{"formula": "SrC2", "sg": "C2/m", "experiment": "SrC2 (I4/mmm): volume 19.09 Å³/atom (diffraction)", "xc": "r²SCAN", "V/N [Å³ per atom]": 19.4}
{"formula": "magnesium platinum gallium germanide (Mg4Pt2GaGe)", "sg": "P-6m2", "xc": "r²SCAN", "V/N [Å³ per atom]": 17.6}
{"formula": "intermetallic Pt4AgBi", "sg": "F-43m", "xc": "r²SCAN", "V/N [Å³ per atom]": 18.1}
{"formula": "BaEr2CoO5", "sg": "Pnma", "experiment": "volume 13.63 Å³/atom (diffraction)", "xc": "r2SCAN+U", "V/N [Å³ per atom]": 13.4}